Q: What does PET-MAD-S 1.6 (machine-learned potential) give for InSb (uniaxially strained by +1.2% along [110])?
A: The cell volume per atom is 35.1 A^3/atom.
As measured, unstrained InSb (F-43m) has a volume of 33.98 Å³/atom (diffraction).

Task: estimate the DFT (PBEsol) result for rhombohedral Li4CaP2 (R-3m).
Answer: cell volume per atom 16.2 A^3/atom